| Crystal | Space group | Case | Method | Remark | Result | experiment |
|---|---|---|---|---|---|---|
| Ru5Ir | Cmmm | -3% biaxial strain in the (001) plane | PET-OMAD-S (machine-learned potential) | - | volume 13.0 Å³ per atom | - |
| PtZr3S8 | P-3m1 | - | TASK | - | calculated smallest direct gap 1.800 eV | - |
| InRh2Np2 | P4/mbm | - | WC+SOC | - | net moment 1.16 μB per atom | - |
| KNaZnO2 | C2/m | - | r2SCAN | - | mean electron mass 0.34 electron masses | - |
| GaIn5As2Sb4 | Pm | +1% uniaxial strain along [010] | r2SCAN | - | longest distance from Sb to its first shell of neighbours 3.119 Å; mean transverse strain -0.355 % | - |
| Li2Nb2Se3S | P3m1 | - | r2SCAN | without LO-TO splitting | top optical phonon 422 cm⁻¹ | - |
| SnSe | P63/mmc | - | PBEsol | - | density 6.189 g/cm³; mean distance to the nearest neighbour 2.993 Å; lattice constant a 4.041 Å; lattice constant c 7.502 Å; shortest distance from Sn to another atom 2.993 Å | SnSe (Pnma): density = 6.18 g/cm³ (theoretical (fully dense) density) |
| In2CdSiO6 | R3 | +4.5% uniaxial strain along [0001] | r2SCAN+D3(BJ) | - | calculated smallest direct gap 1.796 eV | - |
| HgTi2Br4 | C2/m | - | HSE06 | - | calculated smallest direct gap 0.740 eV | - |
| Ru3Ni3Ge2Si2 | Cm | +1% biaxial strain in the (010) plane, other dimensions held | r2SCAN | - | calculated band gap 0.00 eV | - |
| BaP2O4H4 | Ccce | - | rev-vdW-DF2 | - | volume 13.3 Å³ per atom | volume = 13.64 Å³/atom (296 K, diffraction) |
| Cu3Ni2Co2 | Imm2 | at 4 GPa | optB88-vdW | - | density of states within about 0.2 eV of the Fermi level 1.056 states/eV per atom; spin polarisation near the Fermi level -67.54 %; largest spin moment on one atom 1.518 μB | - |
| In6GaN7 | R3 | +2.4% uniaxial strain along [1-100] | GFN1-xTB (tight binding) | - | energy relative to the unstrained cell 2.702 meV/atom; uniaxial stress, positive in tension 2.198 GPa | - |
| AgLiSr2P2 | Pmm2 | - | HISS+SOC | doubtful | mean electron mass 0.67 electron masses | - |
| Sn8CuNi | C222 | - | r2SCAN+rVV10 | doubtful: it includes the strain energy of another functional's geometry | energy of formation 0.01 eV per atom | - |
| C3H8ClNO4 | P21/c | - | LDA | - | mean electron mass 1.38 electron masses | - |
| Mo2W2S5Te3 | P3m1 | -2.4% uniaxial strain along [11-20] | r2SCAN+D3(BJ) | - | lattice constant a 3.288 Å; lattice constant c 26.06 Å; density 7.615 g/cm³; mean distance to the nearest neighbour 2.478 Å; shortest distance from W to its first shell of neighbours 2.404 Å; longest distance from W to its first shell of neighbours 2.713 Å | - |
| Pt4TaS6Se4 | P3m1 | - | r2SCAN+rVV10 | - | lattice constant a 3.578 Å; density 8.024 g/cm³; mean distance to the nearest neighbour 2.450 Å | - |
| In2Ga2AsSb3 | R-3m | -2.25% uniaxial strain along [0001], other dimensions held | HSE06 | doubtful | density of states within about 0.2 eV of the Fermi level 0.432 states/eV per atom | - |
| NbBiPb2O6 | C2/m | - | HSE06 | - | calculated band gap 2.74 eV | - |
| Mn4WZr | F-43m | - | MS2 | - | volume 12.8 Å³ per atom | - |
| GaY3Mg2 | P-3m1 | - | r2SCAN | - | elastic constant C33 120.7 GPa; elastic constant C44 29.32 GPa; Poisson's ratio (Hill average) 0.233; longitudinal speed of sound in a polycrystal 4.843 km/s; transverse speed of sound in a polycrystal 2.859 km/s; elastic Debye temperature 320.1 K | - |
| IrV5Si2 | P-4m2 | - | r2SCAN-L | doubtful: it includes the strain energy of another functional's geometry | energy of formation -0.56 eV per atom | - |
| In2CaGeO6 | R-3 | - | SCAN | doubtful: it includes the strain energy of another functional's geometry | energy of formation -2.12 eV per atom | - |
| TaSn2PtSe8 | P3m1 | - | r2SCAN+rVV10 | - | energy of formation -0.53 eV per atom | - |
| TlAuPd2 | P42/mmc | at 6 GPa | WC | - | density of states within about 0.4 eV of the Fermi level 0.362 states/eV per atom | - |
| SnBa4 | I4/m | - | PBEsol | - | elastic constant C33 33.90 GPa; elastic constant C44 12.18 GPa; Poisson's ratio (Hill average) 0.222; longitudinal speed of sound in a polycrystal 2.222 km/s; transverse speed of sound in a polycrystal 1.328 km/s; elastic Debye temperature 119.5 K | - |
| Bi2GaIn | I-42d | - | optPBE-vdW | - | density of states within about 0.2 eV of the Fermi level 0.097 states/eV per atom | - |
| CoGaF6 | R-3 | -1.5% uniaxial strain along [0001] | r2SCAN | - | mean transverse strain 0.755 % | - |
| BiAuSr | R3m | - | PET-MAD-S 1.6 (machine-learned potential) | - | energy of formation -0.81 eV per atom | - |
| Ba2CuF6 | I4/mmm | - | HSE06 | doubtful: it includes the strain energy of another functional's geometry | energy of formation -3.32 eV per atom | - |
| Na2UF6 | Immm | - | PBEsol | - | bulk modulus 47 GPa | - |